Simulation summary

compound  space group  case  experimental value  theory  result
rocksalt plutonium antimonide  -  -  a = 6.24 Å, density = 9.86 g/cm³ (fcc)  DFT (PBEsol)  cell parameter a 6.134 angstrom; mass per unit volume 10.53 g cm⁻³; mean nearest-neighbour distance 3.067 angstrom
Mg4Rh2PtAu  R-3m  -0.5% biaxial strain in the (0001) plane  -  r2SCAN meta-GGA  cell parameter a 4.399 angstrom; lattice parameter c 21.72 angstrom; mass per unit volume 9.515 g cm⁻³; mean nearest-neighbour distance 2.679 angstrom; minimum first-shell distance around Rh 2.675 angstrom; distance from rhodium to the furthest atom in its first coordination sphere 2.742 angstrom
trigonal MoSiO2  P3m1, #156  under an applied pressure of 4 GPa  -  r2SCAN+rVV10  cell parameter a 2.718 angstrom; lattice parameter c 6.921 angstrom; mass per unit volume 5.852 g cm⁻³; mean nearest-neighbour distance 1.884 angstrom; minimum first-shell distance around Si 1.717 angstrom; distance from silicon to the furthest atom in its first coordination sphere 1.717 angstrom
Ga4AlBP6  P3m1  -  -  r2SCAN meta-GGA  cell parameter a 3.760 angstrom; lattice parameter c 18.50 angstrom; mass per unit volume 3.684 g cm⁻³; mean nearest-neighbour distance 2.258 angstrom
orthorhombic Co-Ni-Cu compound Co2Ni2Cu3  Imm2, #44  under an applied pressure of 16 GPa  -  DFT (PBEsol)  cell parameter a 2.404 angstrom; b-axis lattice constant 3.474 angstrom; lattice parameter c 16.89 angstrom; mass per unit volume 10.02 g cm⁻³; mean nearest-neighbour distance 2.399 angstrom; minimum first-shell distance around Ni 2.392 angstrom
rhombohedral Al3GaBP5  R3m, #160  -  -  r2SCAN meta-GGA  cell parameter a 3.746 angstrom; lattice parameter c 46.29 angstrom; mass per unit volume 2.802 g cm⁻³; mean nearest-neighbour distance 2.246 angstrom; minimum first-shell distance around B 1.971 angstrom; distance from boron to the furthest atom in its first coordination sphere 1.971 angstrom
tetragonal Sm4SbSe3  I4/mmm, #139  -  -  DFT (PBEsol)  cell parameter a 6.066 angstrom; lattice parameter c 12.10 angstrom; mass per unit volume 7.160 g cm⁻³; mean nearest-neighbour distance 2.998 angstrom; minimum first-shell distance around Se 2.950 angstrom; distance from selenium to the furthest atom in its first coordination sphere 3.034 angstrom
C26H12Br4FeO2S12  C2/c  +2% biaxial strain in the (001) plane  C26H12Br4FeO2S12 (C2/c): a = 39.69, b = 7.01, c = 13.14 Å (296.1 K, X-ray diffraction, on the paper's own axes)  r2SCAN+D3(BJ)  cell parameter a 40.36 angstrom; b-axis lattice constant 7.048 angstrom; lattice parameter c 12.71 angstrom; mass per unit volume 2.141 g cm⁻³; mean nearest-neighbour distance 1.402 angstrom; minimum first-shell distance around H 1.080 angstrom